Simulation summary

r²SCAN+U predicts that VO(SO4)·H2O [P212121] has an atomic volume of 10.5 Å³/atom.

As measured, C6H7BrO4 (P-1) has a volume of 10.88 Å³/atom (170 K, diffraction). r²SCAN+rVV10 gives triclinic C6H7BrO4 [P-1] an atomic volume of 10.2 Å³/atom.

DFT-r2SCAN gives Y3RuIr2In2Sn [Amm2] an atomic volume of 21.1 Å³/atom.

DFT-r2SCAN gives hexagonal Cu2ZrSn [P63/mmc] an atomic volume of 16.8 Å³/atom.

DFT-r2SCAN predicts that orthorhombic barium tungsten oxide [Cmcm] has an atomic volume of 14.2 Å³/atom.

DFT-r2SCAN predicts that cubic Au6SiBi2 [Fm-3m] has an atomic volume of 20.6 Å³/atom.

DFT-r2SCAN predicts that rhombohedral Rb2LiGa3F12 [R-3m] has an atomic volume of 14.4 Å³/atom.

DFT-r2SCAN gives orthorhombic NaCe3S6 [Cmc21] an atomic volume of 24.6 Å³/atom.